InBi in P4/mmm, at 2 GPa by PBEsol => mean atomic volume 27.6 Å3/atom; vs measured: InBi (P4/nmm) at ambient pressure: volume = 29.88 Å³/atom (diffraction)
hexagonal WHfN<sub>2</sub> in No. 174, +1.6% (10-10) biaxial strain by LDA => mean atomic volume 11.4 Å3/atom